DFT results

crystal, space group, system, theory, remark, result, experimental value
AlRuZr, No. 189, -, DFT-PBEsol, -, formation enthalpy -0.61 eV/atom, -
RuAuZn2, P4/mmm, "neutral Ru-on-Au antisite, 32-atom cell, from the pure elements", optPBE-vdW, doubtful: it includes the strain energy of another functional's geometry, formation energy E_f 1.61 eV, -
NbKO3, No. 6, -, HSE12, -, calculated maximum gap around the Fermi energy 3.362 eV; calculated energy gap between occupied and unoccupied states 3.362 eV, -
AuAg3S2(010), No. 72, 6.3 Å film, HSE12+SOC, -, E_vac − E_VBM 5.65 eV, -
InTlK4Cl6, No. 12, -, DFT-r2SCAN, -, formation enthalpy -1.84 eV/atom, -
ordered TaW0.5Mo2.5, No. 69, -, DFT-PBEsol, -, N(E) within ~0.4 eV of EF 0.492 states/eV per atom, -
MgTe2(010), No. 58, 17.6 Å film, HISS+SOC, doubtful: it includes the strain energy of another functional's geometry, surface energy 0.31 J/m², -
AlCoFe7Nb3, No. 156, "neutral cobalt antisite on the iron site (next to 6 Fe), 36-atom cell, from the pure elements", DFT-r2SCAN, not the ground state, formation energy E_f -0.12 eV, -
Ta4Ti4C7N, No. 43, far pair, r²SCAN+SOC, doubtful: it includes the strain energy of another functional's geometry, pairwise interaction energy ΔE_int (positive = repulsive) 0.080 eV, -
ordered Ag2SiTe0.5Se2.5, No. 8, -, DFT-HSE06, -, calculated band gap 0.81 eV, -
NiAs-type SnCu, P63/mmc, -, HSEsol, -, volume per atom 18.2 A^3/atom, volume = 19.33 Å³/atom (diffraction)
Mn2CoGa, F-43m, "Pt substituting for Co, 1 in 8", r²SCAN+rVV10, -, N(E) within ~0.4 eV of EF 0.336 states/eV per atom; spin polarization around the Fermi energy 18.53 %; cell spin magnetic moment 65 μB; largest local magnetic moment (spin contribution) 3.763 μB, -
MoWNb(100), No. 107, 11.1 Å film, DFT-PBEsol, -, surface energy 3.74 J/m², -
NiIrSr2O6, No. 87, "potassium-for-strontium substitution, 1 in 8", DFT-r2SCAN, -, largest local magnetic moment (spin contribution) 1.775 μB, -
Nb5BGe3, No. 193, -, optB88-vdW, -, N(E) within ~0.4 eV of EF 0.505 states/eV per atom, -
CuAg2, No. 12, -, DFT-r2SCAN, -, N(E) within ~0.4 eV of EF 0.281 states/eV per atom, -
SnTi4C2Se(11-20), No. 187, 4.8 Å film, DFT-HSE06, -, work function 3.71 eV, -
CoPS, No. 31, "neutral cobalt antisite on the sulfur site, 24-atom cell", r²SCAN+rVV10, -, calculated energy gap between occupied and unoccupied states 0.000 eV, -
Pt3Co(100), No. 139, 5.7 Å film, DFT-HSE06, -, net magnetic moment μ 0.79 Bohr magnetons per atom, -
TaGaO4, No. 65, "fluorine-for-oxygen substitution (next to 1 Ga and 2 Ta), 1 in 16", DFT-PBEsol, -, cell spin magnetic moment 0.969 μB; largest local magnetic moment (spin contribution) 0.162 μB, -
filled skutterudite SnCo4Sb12, -, "neutral cobalt vacancy, 34-atom cell", PBEsol+DMFT, -, largest screened d-shell local moment in the paramagnetic phase 0.118 μB; maximum equal-time d-shell moment 1.337 μB, -
AlGa6N7, No. 8, -, DFT-HSE06, -, calculated maximum gap around the Fermi energy 3.309 eV; calculated energy gap between occupied and unoccupied states 3.309 eV, -
Cs2LiSb, Cmcm, "Ge substituting for Sb, 1 in 8", DFT-HSE06, -, calculated maximum gap around the Fermi energy 0.840 eV; calculated energy gap between occupied and unoccupied states 0.840 eV; cell spin magnetic moment 1 μB; largest local magnetic moment (spin contribution) 0.291 μB, -
Cu3Ni4, No. 139, -, DFT-PBEsol, -, C13 170.1 GPa; C33 256.4 GPa; C44 119.9 GPa; largest local magnetic moment (spin contribution) 0.466 μB; Poisson's ratio νH in the Hill approximation 0.321; isotropic aggregate VP 5.745 km s⁻¹, -
In7Ir3, No. 229, "neutral indium self-interstitial, 40-atom cell, Ir-rich", r²SCAN+rVV10, doubtful, formation energy E_f 1.84 eV, -
Al6CuNi3Ru2, No. 99, "neutral ruthenium vacancy (site 2 of 2), 48-atom cell, from the pure elements", r²SCAN+SOC, doubtful: it includes the strain energy of another functional's geometry, formation energy E_f 1.53 eV, -
Au3Sc4Ge, No. 166, -, DFT-r2SCAN, -, unit-cell edge length a 4.754 angstrom; unit-cell parameter c 23.71 angstrom; crystal density 9.056 g/cm^3; mean nearest-neighbor separation 2.856 angstrom; closest atom–atom distance 2.798 angstrom, -
Y2GeMoO8, No. 82, -, optB88-vdW, -, calculated maximum gap around the Fermi energy 2.585 eV; calculated energy gap between occupied and unoccupied states 2.585 eV, -
Ag2GeTe3, No. 44, -, DFT-PBEsol, -, volume per atom 30.3 A^3/atom, -
GaRh5S8, No. 22, "neutral hydrogen interstitial, 28-atom cell, from the pure elements", DFT-HSE06, doubtful: it includes the strain energy of another functional's geometry, formation energy E_f -0.49 eV, -
VMo3S5Se3, No. 156, "neutral molybdenum vacancy (site 3 of 3), 36-atom cell", r²SCAN+D3(BJ), -, N(E) within ~0.4 eV of EF 0.247 states/eV per atom; spin polarization around the Fermi energy -12.42 %; cell spin magnetic moment 2.99 μB; largest local magnetic moment (spin contribution) 0.991 μB, -
AsSeCl, No. 12, -, rVV10, -, wavenumber of the lowest-lying optical phonon at the Brillouin zone centre (negative if imaginary) 62.05 1/cm, -